We ran r²SCAN on ReSSe in P63mc (remark: doubtful: it includes the strain energy of another functional's geometry) and found that its E_f is -0.20 eV/atom.
We ran HSE06 on a sheet of CuBr and found that its theoretical E_gap is 3.17 eV.
When Fe (Im-3m) is measured, the bulk modulus is 169.8 GPa (293 K, soft). When bcc iron in Im-3m is calculated with r²SCAN, the bulk elastic modulus is 180 GPa.
We ran GFN1-xTB (tight binding) on InGa3N4 in Cm (ε_biax = -1% in the (100) plane) and found that its average volume per atom is 13.7 Å³ per atom.
We ran PET-MAD-S 1.6 (machine-learned potential) on In8N7As in Cm (ε_biax = +2% in the (100) plane) and found that its total energy per atom referenced to zero strain is 8.468 meV/atom and its direction-averaged in-plane stress σ_ip (positive for tension) is 3.879 GPa.
When beta-NbRu is calculated with SevenNet-0 (machine-learned potential) (remark: without LO-TO splitting), the maximum zone-center phonon frequency (no LO-TO splitting) is 39 cm^-1.
When ZrV2N3 in I4/mmm is calculated with r²SCAN+D3(BJ)+SOC (remark: doubtful: it includes the strain energy of another functional's geometry), the E_f is -1.38 eV/atom.
When Pd3Co3Si2Ge in Pm (+4.5% shear strain between [001] and [010]) is calculated with GGA-PBEsol, the average nearest-neighbor distance ⟨d_NN⟩ is 2.299 angstrom, the shortest bond length from Si to its first coordination sphere is 2.200 angstrom and the first-shell Si bond distance (max.) is 2.781 angstrom.
When CrTiCN in Pmmm ([010]–[001] shear strain: +1.5%) is calculated with GGA-PBEsol, the D(E) averaged from about 0.4 eV below to about 0.4 eV above E_F is 0.244 states/eV per atom, the maximum atom-resolved spin moment is 2.048 Bohr magnetons, the total energy per atom referenced to zero strain is 1.190 meV/atom and the shear stress is 2.782 GPa.
When Ru2Ni2Cd3B2 in P4/mmm is calculated with GGA-PBE, the maximum atom-resolved spin moment is 0.000 Bohr magnetons.
We ran r²SCAN on ScYAl2O6 in P-3m1 and found that its m_e* is 0.44 mₑ.
We ran LDA on rutile hafnia (remark: doubtful: it includes the strain energy of another functional's geometry) and found that its total energy with respect to the Pca21 structure is 61.59 meV/atom.
In the lab, AlP (F-43m) at ambient pressure shows a static permittivity of 9.8 (300 K). When cubic aluminum phosphide (under 1.5 GPa pressure) is calculated with RPBE+D3, the static dielectric constant ε_0 is 10.1.
Experiment gives PbTiO3 (tetragonal, P4mm) at ambient pressure a highest zone-centre phonon of 794 cm⁻¹ (single crystal, A1(LO3) mode, Raman). When cubic PTO in Pm-3m (under 7.5 GPa pressure) is calculated with CHGNet 0.3.0 (machine-learned potential) (remark: without LO-TO splitting), the maximum zone-center phonon frequency (no LO-TO splitting) is 479 cm^-1.
When Ga2AlAs2Sb in P3m1 is calculated with GGA-PBEsol (remark: without LO-TO splitting), the maximum zone-center phonon frequency (no LO-TO splitting) is 352 cm^-1.
We ran r²SCAN+rVV10 on TaNbN2 in C2 (+1% biaxial strain in the (010) plane) and found that its D(E) averaged from about 0.4 eV below to about 0.4 eV above E_F is 0.119 states/eV per atom.
We ran SCAN on L10 NiCu in P4/mmm (remark: doubtful) and found that its D(E) averaged from about 0.2 eV below to about 0.2 eV above E_F is 1.028 states/eV per atom.
When Ru4SnSi3 in R3 (on the lattice of Ru4GeSi3) is calculated with B3PW91 (remark: doubtful: the step to a band edge, which was taken from another method's bands, may not hold here), the theoretical E_gap is 0.93 eV.
We ran GGA-PBE on K2BrI in P4/mmm ([100]–[001] shear strain: +6.75%) (remark: without LO-TO splitting) and found that its maximum zone-center phonon frequency (no LO-TO splitting) is 133 cm^-1.
When HfZrSe4 in P21/c is calculated with GGA-PBEsol, the minimum distance from Zr to any other atom is 2.631 angstrom.
When Cs2AgAlH6 in Fm-3m is calculated with SevenNet-l3i5 (machine-learned potential) (remark: doubtful: the cell is unstable against strain in DFT), the second-order elastic constant C11 is 0.05 GPa, the second-order elastic constant C12 is 45.12 GPa and the second-order elastic constant C44 is 21.56 GPa.
When InGa2AlSb4 in R3m (uniaxial strain ∥ [0001]: -1.5%) is calculated with GGA-PBEsol, the average volume per atom is 30.0 Å³ per atom.
When BaPb in Cmcm (ε_biax = +0.8% in the (001) plane) is calculated with GGA-PBE, the D(E) averaged from about 0.2 eV below to about 0.2 eV above E_F is 0.432 states/eV per atom.
When Zr2FeNi3 in R-3m is calculated with EAM (force field) (remark: without LO-TO splitting), the maximum zone-center phonon frequency (no LO-TO splitting) is 382 cm^-1.
We ran GGA-PBE on Fe3CoPt3Ni5 in Pmm2 and found that its average volume per atom is 12.5 Å³ per atom.
We ran revPBE on YNbO4 in P-4m2 (at 3 GPa) (remark: doubtful) and found that its m_e* is 0.64 mₑ.
We ran MACE-MPA-0 (machine-learned potential) on Cd7S5Se2 in R3m and found that its average volume per atom is 27.4 Å³ per atom.
When BaCaHf2O6 in P4/mmm is calculated with SevenNet-l3i5 (machine-learned potential), the min. optical phonon freq. at Γ (imag. as negative) is -123.1 cm^-1.
Experimentally, Ga2AlN3 (alloy, P63mc) has a band gap of 4.09 eV (film, photoluminescence peak). When Ga2AlN3 in P3m1 (under 8 GPa pressure) is calculated with GGA-PBE, the theoretical minimum direct band gap is 2.632 eV.
We ran GGA-PBE on MnNiSb2 in P-3m1 (remark: not the ground state) and found that its density is 7.913 g/cm3, its average nearest-neighbor distance ⟨d_NN⟩ is 2.658 angstrom, its cell length a is 3.988 angstrom, its c-axis lattice parameter is 5.440 angstrom and its average distance from the Sb site to its 6 nearest neighbors is 2.675 angstrom.
We ran PET-OMat-S (machine-learned potential) on InGa2Al2N5 in R3m (remark: without LO-TO splitting) and found that its maximum zone-center phonon frequency (no LO-TO splitting) is 786 cm^-1.
We ran GGA-PBEsol on alpha-cristobalite silica and found that its total energy with respect to the Cc structure is -0.03 meV/atom.